DFT results

delafossite CuFeO2 (R-3m, no. 166)
functional: r2SCAN+U
calculated bandgap energy: 0.93 eV
expt.: band gap 1.15 eV (optical)

Ce3NOS2 (C2/m, no. 12)
functional: DFT-HSE06
calculated bandgap energy: 1.63 eV